With PET-OMat-S (machine-learned potential), we obtain for RhCu2Al6 [C2/m] a lowest optical phonon at the zone centre (negative if imaginary) of -91.00 cm⁻¹.

Calculations on In$_{2}$AlN$_{3}$ [Cmc2$_{1}$] (+1.5% isotropic strain within the (100) plane) with PBEsol yield a hole mass (harmonic mean over directions) of 0.226 m_e, an energy relative to the unstrained cell of 5.283 meV/atom and a mean in-plane stress, positive in tension of 4.341 GPa.

Calculations on Ta$_{3}$NbO$_{10}$ [Pm] ((001) plane strained biaxially by -3.6%, remaining dimensions unchanged) with PBE0@PBE yield a calculated smallest direct gap of 5.573 eV.

With PBEsol, we obtain for Tl$_{3}$Br$_{2}$I [P$\bar{6}$m2] a lowest optical phonon at the zone centre (negative if imaginary) of 29.16 cm⁻¹, a mean electronic relative permittivity of 5.595 and a long-wavelength refractive index (mean over directions) of 2.365.

With PET-OMat-S (machine-learned potential), we obtain for BaSrCd$_{4}$Si$_{4}$ [Cm] a formation energy of -0.15 eV per atom.

Measurements on AlN (P63mc) find a band gap of 6.2 eV (wurtzite, 300 K, direct). With PBE, we obtain for 2H-aluminum nitride a calculated smallest direct gap of 4.183 eV.

Calculations on AlB$_{5}$N$_{6}$ [Amm2] with PBE+D3(BJ) yield a volume of 9.8 Å³ per atom.

Calculations on Y$_{3}$Mn$_{4}$Si$_{4}$ [Immm] with PBE yield a lattice constant a of 4.071 Å, a lattice constant b of 6.789 Å and a lattice constant c of 13.55 Å.

With r²SCAN, we obtain for Rb$_{2}$LiFeF$_{6}$ [R$\bar{3}$m] a magnetic moment of 0.50 μB per atom.

Calculations on SnSi3 [R3m] (+0.5% uniaxial strain along [11-20]) with PET-OMAD-S (machine-learned potential) yield a volume of 23.3 Å³ per atom.

Calculations on CdZnTe2 [R3m] with PBE yield an electron effective mass of 0.06 electron masses.

Calculations on RuTa$_{3}$O$_{8}$ [R$\bar{3}$] (in the RuIr$_{3}$O$_{8}$ lattice) with PBEsol (remark: doubtful: the average over energy may be far from the value at the Fermi level itself, and can even change the other way) yield a density of states within about 0.4 eV of the Fermi level of 0.373 states/eV per atom.

With rVV10, we obtain for Mo4S3Te5 [Cm] (-1.2% uniaxial strain along [010]) a hole mass (harmonic mean over directions) of 1.356 m_e, an energy relative to the unstrained cell of 1.485 meV/atom and a uniaxial stress, positive in tension of -1.659 GPa.

Experimentally, AuBe (P213) has a volume of 12.71 Å³/atom (diffraction). Calculations on AuBe [R$\bar{3}$m] with PBEsol yield a volume of 13.4 Å³ per atom.

Calculations on Si$_{2}$GeO$_{6}$ [C222] (uniaxially strained by -1% along [100]) with PET-OMat-S (machine-learned potential) yield an energy relative to the unstrained cell of 0.535 meV/atom and a uniaxial stress, positive in tension of -1.156 GPa.

With r²SCAN, we obtain for HfNbAlC [P$\bar{3}$m1] a formation energy of -0.71 eV per atom.

Calculations on Ti$_{2}$CN [R$\bar{3}$m] with PBE yield a volume of 9.9 Å³ per atom.

In experiments on Ba2CaOsO6 (Fm-3m) at ambient pressure, the volume is 14.60 Å³/atom (diffraction). With MACE-MPA-0 (machine-learned potential), we obtain for double perovskite Ba$_{2}$CaOsO$_{6}$ (external pressure of 3 GPa) a volume of 14.8 Å³ per atom.

Calculations on GeSnO$_{3}$ [Pm$\bar{3}$m] (in the GeTiO$_{3}$ lattice) with SevenNet-l3i5 (machine-learned potential) yield a bulk modulus of 325 GPa.

Experimentally, unstrained Si3N4 (P31c) has an optical gap of 5.6 eV (powder, diffuse reflectance edge). Calculations on alpha-silicon nitride ((10$\bar{1}$0) plane strained biaxially by +2.4%, remaining dimensions unchanged) with RPBE yield a calculated band gap of 4.63 eV.

With PBEsol, we obtain for ilmenite magnesium metastannate a lowest optical phonon at the zone centre (negative if imaginary) of 153.6 cm⁻¹, a mean electronic relative permittivity of 3.869 and a long-wavelength refractive index (mean over directions) of 1.967.

Calculations on a free-standing 2D crystal of HfSnSe$_{2}$Te$_{2}$ (strained +4.8% along both in-plane axes) with PBEsol (remark: doubtful) yield a density of states within about 0.2 eV of the Fermi level of 0.360 states/eV per atom.

When Mg2SiO4 (Fd-3m) is measured, the volume is 9.36 Å³/atom (diffraction). Calculations on Mg2SiO4 [Fd-3m] with vdW-DF-C09 yield a volume of 9.5 Å³ per atom.

With PBE, we obtain for Nb$_{3}$CN$_{2}$ [R32] (remark: doubtful: it includes the strain energy of another functional's geometry) a formation energy of -0.87 eV per atom.